CuCoCr (space group Imm2), (100) surface, d_slab = 5.0 Å | MACE-MPA-0 (machine-learned potential) | surface energy per unit area 2.07 J/m²
TiCrN2 (space group P4/mmm), (110) surface, d_slab = 4.2 Å | SevenNet-0 (machine-learned potential) | surface energy per unit area 1.03 J/m²
cubic CdSe (space group F-43m), neutral antisite Cd on the Se sublattice (Cd_{Se}), 32-atom cell, Cd-rich growth conditions | PET-OMat-S (machine-learned potential) | formation energy 1.90 eV
YNd (space group R-3m) | LDA (VWN) (remark: not the ground state) | density of states within about 0.2 eV of the Fermi energy 7.025 states/eV per atom | mean magnitude of the group velocity on the Fermi surface 0.672 10⁵ m/s | DOS spin polarization near EF 80.24 % | largest local spin magnetic moment μ_spin 3.524 μ_B
Ta2O5 (space group Cmmm), (010) surface, d_slab = 19.5 Å | DFT-PBE (remark: doubtful: it includes the strain energy of another functional's geometry) | surface energy per unit area 0.60 J/m²
Al2YN3 (space group P21/m), (100) surface, d_slab = 5.6 Å | r2SCAN+SOC | vacuum work function 2.92 eV
ZrHfCl8 (space group P2) | DFT-r2SCAN (remark: doubtful) | electron effective mass m* 3.73 m_e
α-Ga2O3 (space group R-3c), substitutional Cd on the Ga site (Cd_{Ga}), x_Cd = 25% | DFT-PBEsol | total spin magnetic moment of the cell 1 μ_B | largest local spin magnetic moment μ_spin 0.166 μ_B
In4BaSi3 (space group P4/mmm), neutral antisite In on the Si sublattice (In_{Si}) (8-fold site), 32 atoms per supercell | DFT-PBE | mean outward relaxation of the nearest neighbours around the defect 0.114 Å | maximum host-atom displacement Δr_max 0.115 Å
In2SeS (space group P-3m1), nanosheet, N = 2 layers | DFT-r2SCAN | calculated band gap Eg 1.61 eV
AlN (space group Fm-3m), (110) surface, d_slab = 5.7 Å | SCAN | VBM depth below vacuum 4.80 eV; vs measured: AlN (P63mc): ionisation energy 9.5 eV (air-exposed epitaxial film, unchanged after sputter and anneal, synchrotron ARUPS)
fcc Ir (space group Fm-3m) | DFT-PBEsol | atomic volume 14.1 Å³ per atom; vs measured: volume 14.15 Å³/atom (diffraction)